Simulation summary

Within PET-OMat-S (machine-learned potential), tetragonal Pd$_{2}$BaSb$_{2}$ (P4/mmm) is found to have a volume of 25.9 Å³/atom.
Within PET-OMAD-S (machine-learned potential), Re3MoO12 (Im-3m) is found to have a volume of 13.3 Å³/atom.
monoclinic Ni$_{4}$SiGe$_{3}$ (P2$_{1}$/m) (ε$_{biax}$ = +1.6% in the (010) plane) was studied in PET-OMat-S (machine-learned potential), where its energy relative to the unstrained cell equals 1.747 meV/atom and its mean in-plane stress, positive in tension equals 1.306 GPa.
Within DFT-r2SCAN, cubic SrTiO3 (Pm-3m) (+0.8% uniaxial strain along [111]) is found to have a calculated band gap of 2.24 eV. As measured, unstrained SrTiO3 (Pm-3m) has a band gap of 3.2 eV (298 K).
Within DFT-r2SCAN, orthorhombic AlGa$_{6}$Sb$_{7}$ (Imm2) (ε$_{biax}$ = -0.5% in the (001) plane) is found to have an energy relative to the unstrained cell of 0.468 meV/atom and a mean in-plane stress, positive in tension of -0.470 GPa.
rhombohedral NbTaLiNaO$_{6}$ (R3) (ε$_{biax}$ = +1.5% in the (0001) plane) was studied in DFT-PBE, where its volume equals 12.0 Å³/atom.
Within rev-vdW-DF2, HfZrSi2O8 (I-4m2) (+6.75% shear strain between [110] and [001]) is found to have a calculated smallest direct gap of 4.985 eV.
Within DFT (LDA), trigonal Bi$_{2}$Ba$_{2}$Se$_{5}$ (P$\bar{3}$m1) is found to have a volume of 30.4 Å³/atom.
cotunnite-type BaF$_{2}$ was studied in DFT-PBEsol, where its volume equals 17.5 Å³/atom. In the lab, BaF2 (Fm-3m) shows a volume of 19.86 Å³/atom (diffraction).
SnGeO2 (Pmc21) was studied in SCAN, where its hole mass (harmonic mean over directions) equals 0.553 m_e.
Within HSE06@PBE, monoclinic ZrHfSr$_{2}$N$_{4}$ (C2/m) is found to have a calculated smallest direct gap of 1.711 eV.
Within DFT (LDA), monoclinic Ti$_{7}$HfSi$_{8}$ (Cm) is found to have a volume of 14.5 Å³/atom.
Within RPBE, CdZn2Sn (F-43m) is found to have a volume of 21.8 Å³/atom.
rhombohedral Lu$_{3}$GaO$_{6}$ (R3) was studied in DFT-r2SCAN, where its calculated band gap equals 4.44 eV.
Within DFT-PBE, ScAl3N4 (Pm-3m) (+1% uniaxial strain along [110]) is found to have a volume of 9.4 Å³/atom.
Within DFT-r2SCAN, monoclinic Ca$_{4}$GeN$_{4}$ (P2$_{1}$/c) is found to have a volume of 15.4 Å³/atom.
A 2D form of ZrSeTe was studied in DFT-PBE, where its density of states within about 0.2 eV of the Fermi level equals 0.214 states/eV per atom and its mean in-plane Young's modulus of the sheet equals 45.43 N/m.
Within DFT (LDA), alpha-Ta5Si3 (I4/mcm) (+0.5% biaxial strain in the (001) plane) is found to have a volume of 15.5 Å³/atom. As measured, unstrained Ta5Si3 (I4/mcm) has a volume of 15.76 Å³/atom (diffraction).
Within LDA (VWN), Fe13Mn3 (P4/mmm) is found to have a magnetic moment of 1.83 μB/atom.
Within DFT-PBEsol, Zn2SSe (P3m1) is found to have a volume of 20.8 Å³/atom.
trigonal HgCd$_{2}$S$_{3}$ (P3m1) was studied in WC, where its calculated smallest direct gap equals 0.223 eV.
Within rev-vdW-DF2, hexagonal MoNbSe$_{2}$Te$_{2}$ (P$\bar{6}$m2) (ε$_{biax}$ = +2% in the (0001) plane) (remark: doubtful) is found to have an energy relative to the unstrained cell of 8.844 meV/atom.
hexagonal Mo$_{3}$KS$_{3}$ (P6$_{3}$/m) (ε$_{biax}$ = -1.5% in the (0001) plane) was studied in PET-OMAD-S+D3(BJ) (machine-learned potential), where its energy relative to the unstrained cell equals 2.114 meV/atom and its mean in-plane stress, positive in tension equals -1.258 GPa.
cubic Tl$_{3}$PBr$_{6}$ (Fm$\bar{3}$m) was studied in vdW-DF-cx, where its volume equals 33.2 Å³/atom.
monoclinic W$_{2}$ZnCdO$_{8}$ (P2) (ε$_{biax}$ = -1% in the (001) plane) was studied in DFT-PBEsol, where its calculated smallest direct gap equals 2.903 eV.
Within DFT-PBE, orthorhombic CaH$_{2}$ (ε$_{biax}$ = -0.8% in the (010) plane) is found to have a calculated band gap of 2.99 eV.
Within DFT-PBEsol, orthorhombic AlGa$_{3}$As$_{4}$ (Pmm2) (ε$_{biax}$ = -1% in the (100) plane) (remark: without LO-TO splitting) is found to have a highest zone-center phonon of 368 cm-1.
Within DFT-PBEsol, tetragonal Zr$_{2}$BiKO$_{6}$ (P4/mmm) is found to have a volume of 13.8 Å³/atom.
Within HSE06@PBE, rhombohedral SrBaNI (R3m) is found to have a calculated band gap of 2.55 eV.
trigonal TlAuSeTe (P3m1) (at 2 GPa) was studied in WC (remark: doubtful), where its density of states within about 0.2 eV of the Fermi level equals 0.313 states/eV per atom.
A sheet of GeS2 (+0.8% biaxial strain in its plane) was studied in SevenNet-l3i5 (machine-learned potential), where its lowest optical phonon at the zone centre (negative if imaginary) equals 117.1 cm⁻¹.
monoclinic Mo$_{4}$STe$_{7}$ (Cm) (ε$_{biax}$ = +2% in the (001) plane) was studied in vdW-DF-cx, where its calculated smallest direct gap equals 0.766 eV.